First-principles data

formula, space group, case, theory, ρ(300 K) [μΩ-cm], experiment
MoV2, Fd-3m, -, DFT-r2SCAN, 19.2, -
L12 Cu3Pd, Pm-3m, +1.6% biaxial strain in the (001) plane, DFT-PBEsol, 2.7, -
Os, P63/mmc, at 6 GPa, DFT-r2SCAN, 6.8, "Os (P63/mmc) at ambient pressure: resistivity = 8.1 μΩ cm (polycrystal, 273 K, handbook value)"
C11b PdTi2, -, +1.5% biaxial strain in the (001) plane, DFT-PBEsol, 15.8, -
fcc silver, -, -, DFT-r2SCAN, 1.8, resistivity = 1.6 μΩ cm (300 K)
B2 YZn, Pm-3m, -, DFT-r2SCAN, 40.1, "resistivity = 30 μΩ cm (β' (ordered beta-brass type), single crystal, 298 K, approximate value)"
CaP2Ru2, I4/mmm, on the lattice of LaRu2P2, DFT-PBEsol, 53.1, -
C15 Rh2Y, -, -, DFT-PBEsol, 25.1, -
rutile ruthenium dioxide, -, -, DFT-PBEsol, 39.6, "resistivity = 36.1 μΩ cm (single crystal, 300 K)"
fcc copper, -, +0.8% biaxial strain in the (001) plane, DFT-r2SCAN, 1.7, unstrained Cu (Fm-3m): resistivity = 1.72 μΩ cm (bulk)
titanium hydride (TiH2), I4/mmm, on the lattice of ZrH2, DFT-PBEsol, 31.6, "unstrained TiH2 (Fm-3m): resistivity = 71 μΩ cm (polycrystal, 298 K, AC impedance at 10 Hz)"
rock-salt hafnium nitride, Fm-3m, -3.6% biaxial strain in the (110) plane, DFT-PBEsol, 9.5, "unstrained HfN (rock-salt, Fm-3m): resistivity = 33 μΩ cm (bulk, approximate)"
NbCo2Al, P4/mmm, -, DFT-PBEsol, 21.1, -
CsCl-type rhodium aluminide, -, -, DFT-r2SCAN, 4.2, -
C2TiZr, I41/amd, on the lattice of HfZrC2, DFT-PBEsol, 37.6, -
iridium oxide (IrO2), P42/mnm, at 4.5 GPa, DFT-PBEsol, 7.6, IrO2 (P42/mnm) at ambient pressure: resistivity = 30 μΩ cm (295 K)
TaReMoP3, P-6, -, DFT-PBEsol, 40.8, -
hexagonal close-packed yttrium, -, -, DFT-r2SCAN, 60.5, "resistivity = 59.6 μΩ cm (hcp, 298 K)"
rock-salt ScS, Fm-3m, -, DFT-r2SCAN, 34.2, resistivity = 20 μΩ cm (300 K)
CuRu, P-6m2, -, DFT-PBEsol, 14.3, -
AuGa2, Fm-3m, on the lattice of PtGa2, DFT-PBEsol, 8.1, "unstrained AuGa2 (Fm-3m): resistivity = 12.9 μΩ cm (293 K, quoted from Jan and Pearson)"
B2 RuZr, -, -, DFT-r2SCAN, 6.2, -
COTi2, R-3m, -, DFT-PBEsol, 13.4, -
D022-Ga3Ti, I4/mmm, -, DFT-r2SCAN, 12.0, -